Hf2VC3 in I4/mmm, (110) surface, 9.0 Å film | HSE12s | D(E) averaged from about 0.2 eV below to about 0.2 eV above E<sub>F</sub> 0.224 states/eV per atom
cesium antimonide (Cs<sub>2</sub>Sb) in Pnma, No. 62, (110) facet, thickness t = 8.8 Å | DFT-PBEsol | electron affinity (EA) 1.50 eV
stannite-type silver zinc tin sulfide, platinum-for-silver substitution (Pt<sub>Ag</sub>), on 1 of 8 sublattice sites | SevenNet-0 (machine-learned potential) | substitution energy 0.10 eV
scheelite-type potassium perruthenate | DFT-r2SCAN | D(E) averaged from about 0.4 eV below to about 0.4 eV above E<sub>F</sub> 0.406 states/eV per atom | spin polarisation near the Fermi level 83.18 % | largest atomic spin magnetic moment 0.445 μB; vs expt.: ordered moment 0.57 μB (for Ru, 3.5 K, neutron powder diffraction)
ZnTa2O6 in P42/mnm | MACE-MPA-0 (machine-learned potential) | K<sub>0</sub> 182 GPa
titanium oxide (Ti<sub>5</sub>O<sub>2</sub>), (001) surface slab, about 8 Å thick, with zirconium in place of the outermost titanium | DFT-PBEsol | mean nearest-neighbour distance 2.032 angstrom | geometric thickness (center to center of the outermost atoms) 7.082 angstrom | nearest-neighbour separation between a substitutional atom and the host film 2.185 angstrom
magnesium mercury sulfide (MgHgS<sub>2</sub>) in Cm, No. 8, (010) facet, thickness t = 7.6 Å | WC | E<sub>vac</sub> − E<sub>VBM</sub> 5.77 eV
lanthanum yttrium tin oxide (La<sub>2</sub>Y<sub>2</sub>Sn<sub>2</sub>O) in I4/mmm, No. 139 | vdW-DF-C09 | D(E) averaged from about 0.4 eV below to about 0.4 eV above E<sub>F</sub> 0.802 states/eV per atom